| Formula | Space group | System | Theory | Average volume per atom [Å³ per atom] | measured |
|---|---|---|---|---|---|
| Al₅P₃As₂ | C2 | - | DFT (LDA) | 21.0 | - |
| Co₂NiSn | P4/mmm | - | optB86b-vdW | 12.7 | - |
| Sr2FeNbO6 | Fm-3m | - | PET-OMat-S (machine-learned potential) | 12.6 | - |
| CeBr3 | Cmcm | - | rev-vdW-DF2 | 29.9 | - |
| PbZnSeTe | P2/m | - | DFT-r2SCAN | 26.4 | - |
| Pt8SeS7 | P1 | +1.6% uniaxial strain along [010] | DFT-r2SCAN | 17.6 | - |
| hydrogen bromide phase III | - | - | rev-vdW-DF2 | 21.9 | volume 23.36 Å³/atom (diffraction) |
| BeHg₃S₄ | P-43m | - | DFT-PBEsol | 22.1 | - |
| silica (SiO₂) | P1 | - | DFT-PBEsol | 17.2 | volume 14.74 Å³/atom (diffraction) |
| Nb₄VCo₅ | P4/mmm | - | SevenNet-l3i5 (machine-learned potential) | 13.9 | - |
| YAu | Cmcm | - | DFT-PBEsol | 23.1 | YAu (Pm-3m): volume 22.54 Å³/atom (diffraction) |
| lithium (Li) | Im-3m | - | DFT (LDA) | 19.2 | volume 21.61 Å³/atom (293 K, diffraction) |